Simulation summary

Within LDA, HgS (mercuric sulfide) (space group P3$_1$21) (under an applied pressure of 2 GPa) is found to have an average DOS within approximately ±0.2 eV of the Fermi level of 0.394 states/eV per atom.
ZrSiC$_2$ (space group P3m1) (+1% biaxial strain parallel to (0001)) was studied in PBEsol, where its cell volume per atom equals 13.3 Å³/atom.
W$_3$MoS$_8$ (space group P-6m2) ([1-100], [0001] shear strain component = +2.25%) was studied in PBE+D3(BJ) (remark: doubtful), where its conduction-band effective mass equals 0.56 m₀.
Within PBE, Ru3HgC (space group Pm-3m) (-1% uniaxial strain along [110]) is found to have a density of 12.46 g/cc, a mean distance to the closest neighbouring atom of 2.212 Å, a min. C–1NN distance of 2.046 Å, a longest C–neighbour distance in the first coordination sphere of 2.054 Å and an average strain perpendicular to the loading direction of 0.323 %.
fluorite-type stannic oxide (space group Fm-3m) was studied in PET-OMat-S (machine-learned potential), where its cell volume per atom equals 11.4 Å³/atom. Experimentally, SnO2 (P42/mnm) has a volume of 11.92 Å³/atom (diffraction).
Co$_8$SiGe$_3$ (space group Imm2) (under an applied pressure of 4 GPa) was studied in PBEsol, where its longest Ge–neighbour distance in the first coordination sphere equals 2.574 Å and its relative change in volume ΔV/V$_0$ equals -1.602 %.
Within r²SCAN, Zr$_3$CN$_2$ (space group C2/m) (C2/m ordered phase, 56% dissimilar pairs) is found to have a cell volume per atom of 12.4 Å³/atom.
WMoN2 (space group P3m1) (+2% biaxial strain in the (10-10) plane) was studied in PBE (remark: doubtful), where its average Fermi velocity equals 3.466 10⁵ m/s.
Within r²SCAN+rVV10, PbZnTe$_2$ (space group P6$_3$mc) is found to have a computed lowest direct band-gap energy E$_{dir}$ of 1.628 eV.
La2CuO4 (space group Cmce) was studied in PBE, where its a-axis lattice constant equals 5.339 Å, its length of lattice vector b equals 13.13 Å, its unit cell dimension c equals 5.594 Å, its density equals 6.867 g/cc and its mean distance to the closest neighbouring atom equals 2.158 Å. In experiments on it, a = 5.37, b = 13.15, c = 5.406 Å (diffraction, on the paper's own axes) and the density is 7.03 g/cm³ (single crystal, annealed in N2).
Within optB88-vdW, hexagonal antiperovskite SbBa$_3$N is found to have a formation energy of -1.21 eV per atom.
trigonal tellurium was studied in PBEsol (remark: without LO-TO splitting), where its highest-frequency Γ mode without LO–TO splitting equals 126 cm⁻¹. As measured, Te (P3121) has a highest zone-centre phonon of 140 cm⁻¹ (trigonal, 300 K, Raman scattering).
CoNiB2 (space group Pmn21) (-0.5% uniaxial strain along [100]) was studied in PET-OMat-S (machine-learned potential), where its strain-induced change in total energy equals 0.171 meV per atom and its applied uniaxial stress (σ > 0 for tension) equals -1.374 GPa.
Within PBEsol, Co (space group Fm-3m) is found to have an elastic tensor component C$_{12}$ of 194.9 GPa, an elastic tensor component C$_{44}$ of 163.1 GPa and a max. atomic spin moment m$_s$ of 1.633 μB. Measurements on it find a C12 of 160 GPa (298 K) and a C44 of 92 GPa (298 K). Measurements on Co (cubic close-packed (fcc), nanocrystalline, Fm-3m) find an ordered moment of 1.8 μB (film, 21.6 nm, for Co, 300 K, SQUID magnetometry).
paraelectric LiNbO3 (space group R-3c) was studied in PBE, where its computed lowest direct band-gap energy E$_{dir}$ equals 2.619 eV. When LiNbO3 (R3c) is measured, the smallest direct gap is 3.9 eV (single crystal, 298 K, direct transition).
Within GLLB-SC, KSrCO$_3$F (space group P-6m2) (+2% biaxial strain parallel to (0001)) is found to have a computed lowest direct band-gap energy E$_{dir}$ of 8.657 eV. Experiment gives unstrained KSrCO3F (P-6m2) an optical gap of 6.36 eV (single crystal, UV transmission cut-off wavelength).
Within GW (G0W0@PBE), WO3 (space group Pm-3m) (-0.75% biaxial strain in the (110) plane) is found to have a computed bandgap energy of 0.91 eV. Experiment gives unstrained WO3 (P21/c) a band gap of 2.7 eV (indirect).
Within PBE, TaNbC$_2$ (space group P-6m2) ((0001)-plane biaxial strain: +1.6%, cell clamped out of plane) is found to have a computed bandgap energy of 0.00 eV.
Within PBE, Ru$_2$IrCo (space group P3m1) (-1% biaxial strain parallel to (0001)) is found to have a computed bandgap energy of 0.00 eV.
La$_2$Ni$_8$ZnGa (space group P-6m2) was studied in MACE-MPA-0 (machine-learned potential), where its G$_{Hill}$ equals 50.98 GPa, its E$_{VRH}$ equals 134.1 GPa, its elastic tensor component C$_{11}$ equals 178.8 GPa, its elastic tensor component C$_{12}$ equals 89.69 GPa, its elastic tensor component C$_{13}$ equals 82.31 GPa and its elastic tensor component C$_{33}$ equals 229.1 GPa.
Within PBE, AlP (space group R-3m) (remark: doubtful) is found to have an ε(0) of 12.7. Measurements on AlP (zincblende, F-43m) find a static permittivity of 9.8 (298 K).
Ge$_3$Sn (space group P-4m2) was studied in r²SCAN, where its formation energy equals 0.05 eV per atom.
NbSi$_3$C$_2$Ge$_2$ (space group Cm) was studied in PET-OMAD-S (machine-learned potential), where its cell volume per atom equals 14.2 Å³/atom.
Within PET-OMat-S (machine-learned potential), CuAg2AuSn2 (space group P-3m1) is found to have a cell volume per atom of 19.6 Å³/atom.